Calculated properties

BaAg₂GeS₄ (space group I222) by r2SCAN+rVV10 → volume 23.3 Å³ per atom [experiment: BaAg2GeS4 (I-42m): volume 23.36 Å³/atom (diffraction)]
K2GaAlSe4 (space group I-42m), (110) surface by r²SCAN → E_vac − E_VBM 3.55 eV
Sc₆Hf₂N₇ (space group P1̄) by r²SCAN → volume 12.2 Å³ per atom
TaWC₂ (space group P6₃/mmc) by r²SCAN → net magnetization 0.00 Bohr magnetons per atom
Ti₂VO₅ (space group Cmcm) by HSE06 → volume 11.4 Å³ per atom
Ca₂Hf₃O₈ (311̄) surface (space group C2/m) by r²SCAN → r2SCAN molecular adsorption energy of H₂ -0.17 eV
Fe₃Pd₂Au (space group C2/m) by r²SCAN → net magnetization 1.65 Bohr magnetons per atom
Sc₂TaRe₃ (space group R3̄m) by r²SCAN → net magnetization 0.00 Bohr magnetons per atom